Q: What does DFT-PBEsol give for NaCrSe₂ [R3̄m, no. 166]?
A: The largest local magnetic moment (spin contribution) is 2.793 μB.
As measured, it has an ordered moment of 2.36 μB (for Cr, powder neutron diffraction).

Task: estimate the DFT (r2SCAN) result for NaV₄Fe₃O₁₂ [R3̄, no. 148].
Answer: largest local magnetic moment (spin contribution) 3.570 μB

Task: estimate the DFT-PBE result for Y2Ni3Ga9 [Cmcm].
Answer: largest local magnetic moment (spin contribution) 0.000 μB

Q: What does LDA+U give for spinel cadmium thiochromite?
A: The largest local magnetic moment (spin contribution) is 2.843 μB.
In experiments on it, the ordered moment is 3 μB (normal cubic spinel, single crystal, for Cr, 2 K, SQUID magnetometry).

Q: What does DFT-PBEsol give for FeCr2O4 [Fd-3m]?
A: The largest local magnetic moment (spin contribution) is 3.014 μB.

Q: What does DFT-PBE give for TiBiSc2O6 [R3] (on the lattice of TiBiFe2O6)?
A: The largest local magnetic moment (spin contribution) is 0.166 μB.

Q: What does PBE+U give for Cs₂Co₂As₂O₇ [Cm, no. 8]?
A: The largest local magnetic moment (spin contribution) is 2.930 μB.

Task: estimate the PBEsol0 result for Sr₂GeMnO₆ [P3̄m1, no. 164] (at 6 GPa) (remark: not the ground state).
Answer: largest local magnetic moment (spin contribution) 2.576 μB